Computed values

PBEsol run on orthorhombic GeSi3O8 [Immm, orthorhombic], +1.5% biaxial strain in the (001) plane finished: lattice parameter a = 5.554 Å, length of lattice vector b = 6.080 Å, unit-cell edge length c = 6.011 Å, D_calc = 4.661 g/cm^3, mean nearest-neighbour distance = 1.798 Å, shortest Ge–X distance (X in the first shell) = 1.878 Å
PBEsol run on tetragonal RbLaTiO4 (rubidium lanthanum titanium oxide) [I4mm, tetragonal] finished: lattice parameter a = 3.680 Å, unit-cell edge length c = 16.76 Å, D_calc = 4.920 g/cm^3, mean nearest-neighbour distance = 2.175 Å, shortest Ti–X distance (X in the first shell) = 1.732 Å, longest Ti bond length in the first coordination shell = 1.931 Å
PBEsol run on orthorhombic Zr2SiPb [Pmn21, orthorhombic] finished: lattice parameter a = 3.953 Å, length of lattice vector b = 7.403 Å, unit-cell edge length c = 5.663 Å, D_calc = 8.371 g/cm^3, mean nearest-neighbour distance = 2.744 Å, shortest Si–X distance (X in the first shell) = 2.702 Å
PBEsol run on Ba2SmCu3O7 [Pmmm], -2% biaxial strain in the (001) plane finished: lattice parameter a = 3.727 Å, length of lattice vector b = 3.798 Å, unit-cell edge length c = 11.74 Å, D_calc = 7.271 g/cm^3, mean nearest-neighbour distance = 2.046 Å, shortest Sm–X distance (X in the first shell) = 2.380 Å [lab value: Ba2SmCu3O7 (Pmmm): a = 3.85, b = 3.906, c = 11.734 Å (diffraction, on the paper's own axes)]
PBEsol run on tetragonal InMg2PO2 [I4/mmm, tetragonal] finished: lattice parameter a = 3.864 Å, unit-cell edge length c = 11.58 Å, D_calc = 4.350 g/cm^3, mean nearest-neighbour distance = 2.185 Å
PBE+D3(BJ) run on TiSnNbS6 [P3m1], -1% uniaxial strain along [11-20] finished: lattice parameter a = 3.456 Å, unit-cell edge length c = 17.09 Å, D_calc = 4.271 g/cm^3, mean nearest-neighbour distance = 2.479 Å, shortest Sn–X distance (X in the first shell) = 2.521 Å, longest Sn bond length in the first coordination shell = 2.532 Å
PBEsol run on rhombohedral Zn3InAlO6 (zinc indium aluminum oxide) [R3m, rhombohedral] finished: lattice parameter a = 3.250 Å, unit-cell edge length c = 41.29 Å, D_calc = 5.726 g/cm^3, mean nearest-neighbour distance = 1.950 Å, shortest Zn–X distance (X in the first shell) = 1.951 Å, longest Zn bond length in the first coordination shell = 1.983 Å
r²SCAN run on orthorhombic intermetallic TiTaAl6 [Cmmm, orthorhombic], -3% biaxial strain in the (010) plane finished: lattice parameter a = 5.244 Å, length of lattice vector b = 8.650 Å, unit-cell edge length c = 5.247 Å, D_calc = 5.451 g/cm^3, mean nearest-neighbour distance = 2.617 Å, shortest Ti–X distance (X in the first shell) = 2.622 Å
PBEsol run on NiAs-type titanium monosulfide, -0.8% uniaxial strain along [0001] finished: lattice parameter a = 3.217 Å, unit-cell edge length c = 6.364 Å, D_calc = 4.653 g/cm^3, mean nearest-neighbour distance = 2.446 Å, shortest S–X distance (X in the first shell) = 2.446 Å, longest S bond length in the first coordination shell = 2.446 Å [lab value: unstrained TiS (P63/mmc): density 4.57 g/cm³ (x-ray); unstrained TiS (hP4, P63/mmc): a = 3.3 Å]
PBE run on tetragonal intermetallic YMn4Ga8 [I4/mmm, tetragonal] finished: lattice parameter a = 8.797 Å, unit-cell edge length c = 5.212 Å
r²SCAN run on 2H-gallium arsenide finished: lattice parameter a = 3.994 Å, unit-cell edge length c = 6.587 Å, D_calc = 5.279 g/cm^3, mean nearest-neighbour distance = 2.451 Å [lab value: a = 3.989, c = 6.564 Å (powder); GaAs (F-43m): density 5.32 g/cm³ (semi-insulating)]
PBEsol run on trigonal CuBiTe2 (copper bismuth telluride) [P3m1, trigonal] finished: lattice parameter a = 4.310 Å, unit-cell edge length c = 7.848 Å, D_calc = 6.941 g/cm^3, mean nearest-neighbour distance = 2.675 Å